Calculated properties

Crystal & Space group & Case & Functional & Remark & Result & observed \\
\hline
tungsten diarsenide (WAs2) & C2/m & - & PBE & - & shortest distance from As to its first shell of neighbours 2.470 Å; longest distance from As to its first shell of neighbours 2.985 Å & - \\
NaMgP & P4/nmm & - & PBEsol+D3(BJ)-ATM & - & elastic constant C33 83.15 GPa; elastic constant C44 19.01 GPa; Poisson's ratio (Hill average) 0.249; longitudinal speed of sound in a polycrystal 6.037 km/s; transverse speed of sound in a polycrystal 3.491 km/s; elastic Debye temperature 423.9 K & - \\
CoCuSi4 (cobalt copper silicide) & R-3m & (0001) biaxial strain, ε = +1.5% & PBE & - & volume 14.2 Å³ per atom & - \\
GeTi3O8 & P312 & uniaxial [0001] strain of -3% & rigid-ion Morse (force field) & doubtful; without LO-TO splitting & highest zone-center phonon 1037 cm⁻¹ & - \\
hexagonal chromium disilicide & - & - & PBE & - & formation energy -0.36 eV per atom & formation enthalpy -23.1 kcal/mol (298 K) \\
Dy2Cr3Mn9Ge12 (dysprosium chromium manganese germanide) & P2 & - & PBE & - & lattice constant a 5.151 Å; lattice constant b 16.37 Å; lattice constant c 5.177 Å; β of the conventional cell 119.8 ° & - \\
Ni2GeSi & P2_1 & - & PET-OMat-S (machine-learned potential) & - & volume 12.3 Å³ per atom & - \\
tantalum pentoxide (Ta2O5) & Cmmm & relaxed from Cmmm & CHGNet 0.3.0+D3(BJ) (machine-learned potential) & - & volume 14.0 Å³ per atom & Ta2O5 (Pmmm): volume 12.73 Å³/atom (diffraction) \\